* rhombohedral Ba4O12RuSn2Zr [#166]: mBJ largest local spin magnetic moment μ_spin 1.510 Bohr magnetons
* tetragonal CuMnRbTe2 [#119]: hybrid DFT (HSE06) largest local spin magnetic moment μ_spin 4.449 Bohr magnetons
* CdCoAl4O8 [F-43m], on the lattice of CoCuAl4O8: DFT-PBEsol largest local spin magnetic moment μ_spin 2.408 Bohr magnetons
* monoclinic Se8Sn3V [#10]: hybrid DFT (HSE06) largest local spin magnetic moment μ_spin 1.863 Bohr magnetons
* cubic AuFe [#221]: DFT (r2SCAN) (remark: not the ground state) largest local spin magnetic moment μ_spin 3.195 Bohr magnetons [experiment: AuFe (P4/mmm): ordered moment 2.5 μB (film, for Fe)]
* monoclinic C18H19F2FeN6O3S2 [#9]: DFT (LDA) largest local spin magnetic moment μ_spin 3.902 Bohr magnetons
* hexagonal MnS [#186]: SCAN (remark: not the ground state) largest local spin magnetic moment μ_spin 4.487 Bohr magnetons [experiment: ordered moment 5 μB (wurtzite, for Mn)]
* LaMnO3 [Pnma]: hybrid DFT (HSE06) largest local spin magnetic moment μ_spin 3.894 Bohr magnetons [experiment: ordered moment 3.7 μB (orthorhombic, for Mn, 4.2 K)]